[hybrid DFT (HSE06)] wurtzite-derived Zn2PN3: calculated band gap = 4.2 eV [expt.: band gap = 3.8 eV (powder, 295 K, diffuse reflectance)]
[G0W0 with spin-orbit coupling] scheelite-type CaSeO4: calculated band gap = 7.0 eV